LaAgP4O12 (P21/c): theory against experiment

### Volume
| source | value | notes |
|---|---|---|
| measured | 13.50 Å³/atom | diffraction |
| r2SCAN | 13.57 Å³/atom | calculated |